We ran r²SCAN on Rb2GeClBr3 (Immm, #71) and found that its formation energy is -1.56 eV/atom.

We ran MS2 on LaGa2Si2 (P-3m1) and found that its calculated band gap is 0.00 eV.

We ran GGA-PBEsol on AuNi2InSn4 (P-3m1, #164) and found that its density of states within about 0.2 eV of the Fermi level is 0.410 states/eV per atom.

We ran GGA-PBEsol on a sheet of SnS2 (+2% biaxial strain in its plane) and found that its electron affinity is 5.33 eV.

We ran HSE on Ag3AuHg2O8 (P-1, #2) (-1% uniaxial strain along [100]) and found that its calculated smallest direct gap is 1.993 eV, its energy relative to the unstrained cell is 0.501 meV/atom and its uniaxial stress, positive in tension is -1.049 GPa.

We ran DFT-LDA on Sb4Te3 (R-3m, #166) (-4.5% uniaxial strain along [11-20], other dimensions held) and found that its energy relative to the unstrained cell is 18.72 meV/atom and its uniaxial stress, positive in tension is -4.348 GPa.

When cubic Heusler Mn3Ge (Fm-3m, #225) is calculated with GGA-PBEsol (remark: doubtful), the density is 8.643 g/cm³, the mean distance to the nearest neighbour is 2.456 Å, the lattice constant a is 5.672 Å and the mean distance from the Mn site to its 8 nearest neighbours is 2.456 Å.

When ordered Ti5Zn4In0.5Ga0.5 (I4/mmm, #139) is calculated with WC (remark: doubtful: it includes the strain energy of another functional's geometry), the formation energy is -0.28 eV/atom.

When ZnHg2SSe2 (Cmc2_1, #36) is calculated with PET-MAD-S 1.6 (machine-learned potential), the bulk modulus is 54 GPa.

When CaK2Se2 (P-3m1) (+1.6% biaxial strain in the (10-10) plane, other dimensions held) is calculated with GGA-PBEsol, the calculated band gap is 1.97 eV.

When ZrAgAl (P-62m) is calculated with N12, the density of states within about 0.2 eV of the Fermi level is 0.413 states/eV per atom.

When TiSe2 (P4_2/mnm, #136) is calculated with DFT-LDA, the volume is 21.2 Å³/atom. As measured, TiSe2 (P-3m1) has a volume of 21.80 Å³/atom (diffraction).

We ran r²SCAN on Sn2Cd3SeTe4 (I4mm, #107) and found that its density is 6.716 g/cm³, its mean distance to the nearest neighbour is 2.933 Å, its lattice constant a is 4.352 Å, its lattice constant c is 30.39 Å and its mean distance from the Sn site to its 6 nearest neighbours is 3.083 Å.

We ran LMBJ on As2SO2 (C2, #5) (+4.5% biaxial strain in the (001) plane, other dimensions held) (remark: doubtful) and found that its electron effective mass is 1.13 m_e.

When chalcopyrite CuGaTe2 (I-42d, #122) is calculated with B1WC, the calculated smallest direct gap is 1.238 eV. Experimentally, it has a band gap of 1.24 eV (at about 300 K).

We ran rev-vdW-DF2 on VSe5 (Cmcm, #63) (spins ferromagnetic) and found that its magnetic moment is 0.16 μB/atom.

We ran r²SCAN on Ni3HgAlGa (Pmmm, #47) and found that its volume is 13.0 Å³/atom.

We ran DFT-LDA on Ni2AgSn (Amm2, #38) and found that its density of states within about 0.2 eV of the Fermi level is 0.665 states/eV per atom.

We ran DFT-LDA on PtNb2Te6 (C2/m, #12) (at 2 GPa) and found that its calculated band gap is 0.00 eV.

When LaHfSbO6 (P312, #149) is calculated with PBEsol0, the onset of strong absorption (10 per μm) is 6.633 eV, the reflectance at 589 nm is 9.006 %, the refractive index at 589 nm is 1.858, the extinction coefficient at 589 nm is 0.000, the refractive index at 193 nm is 2.328 and the extinction coefficient at 193 nm is 0.055.

We ran GGA-PBEsol on Rb3CrO8 (I-42m, #121) and found that its formation energy is -1.24 eV/atom.

When a sheet of TiSnTeS3 is calculated with r²SCAN, the mean distance to the nearest neighbour is 2.509 Å, the height between the outermost atoms is 3.268 Å, the lattice constant a is 3.575 Å, the lattice constant b is 6.511 Å and the mean distance from the Ti site to its 4 nearest neighbours is 2.411 Å.

We ran GGA-PBEsol on Na2CuF4 (P2_1/c, #14) and found that its volume is 12.3 Å³/atom. Measurements on it find a volume of 12.26 Å³/atom (diffraction).

We ran MS0 on Sc8AsP3Se4 (R-3m, #166) (remark: doubtful: it includes the strain energy of another functional's geometry) and found that its formation energy is -1.70 eV/atom.